Computed values

r2SCAN+rVV10 run on LaCrSb3 [Pbcm], (100) surface plane, terminated by 0.5 Sb (out of 2 Sb), with La beneath finished: workfunction = 3.7 eV
r2SCAN run on L12 MnPt3, neutral platinum vacancy defect, Pt-rich finished: formation energy of the unrelaxed defect = 2.01 eV, ΔM_net = -0.8 μ_B
r2SCAN run on Zr3Ge [P42/n], dilute As dopant (remark: it replaces Ge; with a chemical potential of -2.42 eV for the replaced atom) finished: solution energy E_sol (elemental solute reference) = -3.41 eV
r2SCAN run on Sr3CaRhO6 [R-3c], (02-21) surface plane, terminated by O (out of SrCaO2), with O and Sr beneath finished: workfunction = 3.7 eV
r2SCAN+rVV10 run on tetragonal Ag2HgI4, (110) surface plane, terminated by a half layer of AgI2, with I beneath finished: surface relaxation Δz of the outer Ag atoms (relative to the slab center, outward positive) = -0.38 angstrom
r2SCAN run on DyRu2Si2 [I4/mmm], dilute Ga solute (remark: it replaces Si; with a chemical potential of -1.92 eV for the replaced atom) finished: solution energy E_sol (elemental solute reference) = -0.64 eV
HSE06 run on HgCdTeSe [R3m], indium-for-cadmium substitution finished: ε(+1/0) − Ev = 0.40 eV, Ec − ε(+1/0) = 0.00 eV
r2SCAN run on ZrW2O8 [P213] finished: mean atomic volume = 18 Å^3/atom [measured: volume 17.44 Å³/atom (diffraction)]